We ran DFT-PBE on BaSr5GaBiO2 (space group P4/mmm) and found that its atomic volume is 28.5 Å^3/atom.
We ran DFT-PBEsol on ordered Hf0.5Zr0.5SiO4 (space group I-4m2) and found that its atomic volume is 10.8 Å^3/atom.
When Rh3Co2Ni (space group R32) is calculated with DFT-PBEsol, the atomic volume is 12.3 Å^3/atom.
When chalcopyrite silver selenogallate is calculated with DFT-PBEsol, the atomic volume is 24.3 Å^3/atom. In the lab, AgGaSe2 (I-42d) shows a volume of 24.42 Å³/atom (diffraction).
When cadmium dichloride (CdCl2) (space group R-3m) is calculated with PBE+D3(BJ), the atomic volume is 25.0 Å^3/atom. As measured, it has a volume of 24.94 Å³/atom (diffraction).
When HfSeTe (space group P3m1) is calculated with rev-vdW-DF2, the atomic volume is 27.4 Å^3/atom.
When ordered Ta0.25Nb0.75As0.25P0.75 (space group Cm) is calculated with DFT-PBEsol, the atomic volume is 15.9 Å^3/atom.
We ran DFT-PBE on WPdSi (space group Pnma) and found that its atomic volume is 14.8 Å^3/atom.
When chalcopyrite zinc silicon diarsenide is calculated with PET-OMat-S+D3(BJ) (machine-learned potential), the atomic volume is 21.4 Å^3/atom.
We ran SevenNet-l3i5+D3(BJ) (machine-learned potential) on Mg3PbO4 (space group I4mm) and found that its atomic volume is 16.1 Å^3/atom.
When Mn3MgC (space group Pm-3m) is calculated with PET-OMat-S (machine-learned potential), the atomic volume is 11.8 Å^3/atom.
We ran PET-OMat-S (machine-learned potential) on chalcopyrite copper indium selenide (space group I-42d) and found that its atomic volume is 25.4 Å^3/atom. As measured, CuInSe2 (I-42d) has a volume of 24.29 Å³/atom (diffraction).
When ordered In0.5Ga0.5B3N2P2 (space group Cm) is calculated with DFT-PBEsol, the atomic volume is 11.5 Å^3/atom.
We ran DFT-PBEsol on Li4Zn4SbP3 (space group P-43m) and found that its atomic volume is 16.6 Å^3/atom.
We ran PET-OMat-S (machine-learned potential) on ordered FeTe0.75S1.25 (space group R3) and found that its atomic volume is 15.8 Å^3/atom.
When orthorhombic GeS (space group Pnma) is calculated with rVV10, the atomic volume is 22.2 Å^3/atom. In experiments on it, the volume is 20.48 Å³/atom (diffraction).
We ran SevenNet-l3i5 (machine-learned potential) on WAu (space group Pm-3m) and found that its atomic volume is 17.0 Å^3/atom.
We ran DFT-r2SCAN on SnGeSb2Te5 (space group Cm) and found that its atomic volume is 33.0 Å^3/atom.
We ran DFT-PBEsol on ordered Rb0.5K0.5AlH4 (space group Cmmm) and found that its atomic volume is 11.8 Å^3/atom.
When ordered Sn0.2Si0.3Ge0.5 (space group P3m1) is calculated with SevenNet-0 (machine-learned potential), the atomic volume is 24.8 Å^3/atom.
We ran AM05 on PbCaZr2O6 (space group I-42m) and found that its atomic volume is 13.5 Å^3/atom.
When Fe2P-type Pd2Ge is calculated with DFT (LDA), the atomic volume is 14.4 Å^3/atom.
When PbSnO2 (space group P4mm) is calculated with DFT (LDA), the atomic volume is 17.6 Å^3/atom.
When ordered AlP0.25Sb0.25As0.5 (space group Pm) is calculated with PBE+D3(BJ), the atomic volume is 23.6 Å^3/atom.
We ran DFT-PBEsol on Ti3Ni3Cd2Si (space group Amm2) and found that its atomic volume is 14.4 Å^3/atom.
When FeB-type TiSi (space group Pnma) is calculated with PET-OMat-S (machine-learned potential), the atomic volume is 14.9 Å^3/atom.
We ran DFT-PBEsol on Cd3Zn3Se3Te2S (space group Cm) and found that its atomic volume is 26.2 Å^3/atom.
When Y8Bi3SbS6 (space group P-6m2) is calculated with PET-OMat-S (machine-learned potential), the atomic volume is 28.4 Å^3/atom.
We ran GFN1-xTB (tight binding) on ordered In0.25Ga0.75Sb0.25P0.75 (space group R3m) and found that its atomic volume is 24.4 Å^3/atom.
We ran DFT-PBE on ZnSiPAs (space group R3m) and found that its atomic volume is 21.2 Å^3/atom.
We ran DFT-PBEsol on TiTaC (space group P3m1) and found that its atomic volume is 13.1 Å^3/atom.
When PbSn2SSe2 (space group P-3m1) is calculated with DFT-PBE, the atomic volume is 28.2 Å^3/atom.